K2Cu3Zn(PO4)3F (P21/m): calculated and measured properties

### Volume
| source | value | notes |
|---|---|---|
| r²SCAN+U | 12.57 Å³/atom | calculated |
| r²SCAN | 12.64 Å³/atom | calculated |
| measured | 12.63 Å³/atom | 293 K, diffraction |